When Li substituting for Na (next to 4 F and 2 H) in Na4HF3 (Pm-3m) (1 in 16) is calculated with DFT (r2SCAN), the calculated maximum bandgap in the neighbourhood of the Fermi energy is 5.992 eV and the calculated energy gap between occupied and unoccupied states is 5.992 eV.
When a neutral Hg-on-Zn antisite (site 4 of 5) in Hg3Zn5S4Se4 (Pm) (32-atom cell) is calculated with SCAN0, the calculated maximum bandgap in the neighbourhood of the Fermi energy is 2.049 eV and the calculated energy gap between occupied and unoccupied states is 2.049 eV.
When a neutral P antisite on the As site (site 5 of 5) in Al₈PAs₅Sb₂ (Pm) (48-atom cell) is calculated with hybrid DFT (HSE06), the calculated maximum bandgap in the neighbourhood of the Fermi energy is 1.469 eV and the calculated energy gap between occupied and unoccupied states is 1.469 eV.
When a neutral O vacancy in Ca₂TiO₄ (Fddd) (28-atom cell) is calculated with DFT-PBEsol, the calculated maximum bandgap in the neighbourhood of the Fermi energy is 2.642 eV and the calculated energy gap between occupied and unoccupied states is 1.070 eV.
We ran hybrid DFT (HSE06) on NaLaC₂O₆ (Pmc2₁) and found that its calculated maximum bandgap in the neighbourhood of the Fermi energy is 6.594 eV and its calculated energy gap between occupied and unoccupied states is 6.594 eV.
We ran HSE12s on BaCu₂SnSe₄ (Ama2) and found that its calculated maximum bandgap in the neighbourhood of the Fermi energy is 1.873 eV and its calculated energy gap between occupied and unoccupied states is 1.873 eV. As measured, it has a band gap of 1.72 eV (powder).
When a neutral Se vacancy (site 1 of 4) in CdZn₄Se₄Te (Cm) (30-atom cell) is calculated with HSE12, the calculated maximum bandgap in the neighbourhood of the Fermi energy is 0.760 eV, the calculated energy gap between occupied and unoccupied states is 0.760 eV, the cell spin magnetic moment is 0.000 μ_B and the largest single-site spin moment (m_max) is 0.000 μ_B.
When S substituting for Br (next to 2 Be) in CsBeBr3 (Cmc21) (1 in 18) is calculated with DFT-PBEsol, the calculated maximum bandgap in the neighbourhood of the Fermi energy is 3.475 eV and the calculated energy gap between occupied and unoccupied states is 0.845 eV.
When YVO₃ (Pnma) is calculated with SCAN+rVV10, the calculated maximum bandgap in the neighbourhood of the Fermi energy is 1.594 eV and the calculated energy gap between occupied and unoccupied states is 0.532 eV. In experiments on it, the band gap is 1.6 eV (orthorhombic distorted perovskite, single crystal, spectroscopic ellipsometry).
When InAl₃As₂Sb₂ (Cm) is calculated with hybrid DFT (HSE06), the calculated maximum bandgap in the neighbourhood of the Fermi energy is 1.212 eV and the calculated energy gap between occupied and unoccupied states is 1.212 eV.
We ran hybrid DFT (HSE06) on a neutral Be vacancy in BeCdSn₂As₄ (I-42m) (32-atom cell) and found that its calculated maximum bandgap in the neighbourhood of the Fermi energy is 0.266 eV and its calculated energy gap between occupied and unoccupied states is 0.000 eV.
When Zn substituting for Bi in Bi2S3O12 (C2/c) (1 in 4) is calculated with DFT-PBEsol, the calculated maximum bandgap in the neighbourhood of the Fermi energy is 4.476 eV and the calculated energy gap between occupied and unoccupied states is 0.000 eV.